Computed values

Compound & Space group & Case & experiment & Method & Remark & Result \\
\hline
LaOBr & No. 129 & - & band gap 5.35 eV (powder, diffuse reflectance) & r2SCAN+D3 & - & calculated band gap 4.22 eV \\
CsTi2AsTe2 & P4/mmm & u: 4.7, j: 0.2, double counting: fixed, kelvin: 600 & - & PBEsol+DMFT at 600 K with U = 4.7 eV, J = 0.2 eV and a fixed double counting, paramagnetic & - & paramagnet's gap by DMFT 0.0 eV; mass enhancement by DMFT 2.0; electronic heat capacity coefficient γ by DMFT, per formula unit 46.7 mJ/(mol K²); paramagnet's largest lasting local moment along one axis by DMFT 0.7 μB; largest instantaneous local moment along one axis by DMFT 1.56 μB \\
LuGaO3 & P63/mmc & - & - & DD-RSH-CAM with spin-orbit coupling & - & calculated excess of the least direct gap over the band gap by DD-RSH-CAM 0.26 eV \\
K5Th2F13 & Cmc21 & - & - & an optimally tuned hybrid (PBE-based) & - & tuned share of exact exchange at short range 48.0 %; spread of the Wannier function that it's tuned on 0.70 Å² \\
La₄Si₂Bi & No. 9 & - & - & r2SCAN meta-GGA & - & net magnetic moment 0.00 μB/atom \\
Zr₉Ni₁₁ intermetallic & No. 79 & spin polarization neglected & - & r2SCAN meta-GGA & - & density 7.73 g/cm³; cohesive energy 5.53 eV/atom; states at Fermi level 0.79 per eV per atom \\
TmPd₂Si (thulium palladium silicide) & No. 62 & - & - & r2SCAN meta-GGA & 4f moments left out & net magnetic moment 0.00 μB/atom \\
Ag2SrI4 & R3m & - & - & HSE06 hybrid DFT & - & calculated least direct gap 2.50 eV \\
Cr2S2Cl & Pnma & - & - & r2SCAN+rVV10 & - & calculated band gap 0.00 eV \\
Ba₂AgWO₆ (barium silver tungsten oxide) & No. 139 & - & - & r2SCAN meta-GGA & - & volume 14.6 Å³/atom \\
wurtzite LiBr & No. 186 & - & LiBr (Fm-3m): density 3464 kg/m³ (298 K), cohesive energy 3.25 eV per atom (from formation heats) & r2SCAN+rVV10 & - & density 2.94 g/cm³; cohesive energy 3.27 eV/atom \\
Ca₂Sb (calcium antimonide) & No. 139 & - & - & r2SCANh & - & formation energy -1.09 eV/atom \\
HfTaFe₄ intermetallic & No. 216 & j: 0.7, double counting: fixed, kelvin: 600 & - & PBEsol+DMFT at 600 K with J = 0.7 eV and a fixed double counting & - & magnetic ions' share of the states at the poorer edge of the gap by DMFT, taken as 0 if there is no gap or a wide band sets it 0.0 % \\
YFe2B2 & I4/mmm & - & - & r2SCAN meta-GGA & - & shear modulus 87 GPa; Young's modulus 217 GPa \\
AgBiTe₂ (silver bismuth telluride) & No. 166 & - & - & r2SCAN meta-GGA & - & formation energy -0.18 eV/atom \\
CsRbPoF₆ & No. 216 & - & - & r2SCAN meta-GGA & - & electronic permittivity by r2SCAN 2.16 \\